{"compound": "YAB (YAl3(BO3)4)", "space_group": "R32", "method": "revTPSS", "rigidity modulus μ of the isotropic aggregate [GPa]": 83.1, "E_iso [GPa]": 218, "aggregate Poisson's ratio": 0.313, "C11 [GPa]": 391, "C12 [GPa]": 205, "C13 [GPa]": 94.7, "lab value": "C11 = 404.7 GPa (295 K, ultrasonic pulse-echo), C12 = 211.4 GPa (295 K, ultrasonic pulse-echo), C13 = 97.5 GPa (295 K, ultrasonic pulse-echo)"}
{"compound": "monoclinic tungsten trioxide", "space_group": "P2_1/c", "method": "PBE+U", "formation enthalpy [eV per atom]": -2.22, "lab value": "formation enthalpy = -195.7 kcal/mol (298 K)"}
{"compound": "ilmenite cobalt titanate", "system": "structure relaxed with r2SCAN+D3", "method": "HSE06", "remark": "on the structure from r²SCAN+D3", "high-frequency dielectric constant": 5.27, "lab value": "electronic permittivity = 4.08 (ilmenite, single crystal, along c, 300 K, far-infrared reflectivity fit)"}
{"compound": "D022 vanadium trialuminide", "method": "rVV10", "magnetic moment [Bohr magnetons per atom]": 0.00}
{"compound": "terbium scandate (TbScO3)", "space_group": "Pnma", "method": "MS2", "lattice parameter a [Å]": 5.695, "lattice parameter b [Å]": 7.919, "lattice parameter c [Å]": 5.423, "lab value": "a = 5.454, b = 5.723, c = 7.915 Å (orthorhombic perovskite, single crystal, Pbnm setting, on the paper's own axes)"}
{"compound": "rutile SnO2", "space_group": "P42/mnm", "method": "PBE", "remark": "without LO-TO splitting", "highest-frequency Γ mode without LO–TO splitting [cm-1]": 706, "lab value": "highest zone-centre phonon = 776 cm⁻¹ (rutile, B2g Raman)"}
{"compound": "tetragonal KO2", "space_group": "I4/mmm", "method": "vdW-DF2", "μ_spin(O) [μ_B]": 0.33}
{"compound": "NaCeP2Se6", "space_group": "P2_1/c", "method": "PBEsol", "mean atomic volume [Å³ per atom]": 25.0, "lab value": "volume = 25.52 Å³/atom (293 K, diffraction)"}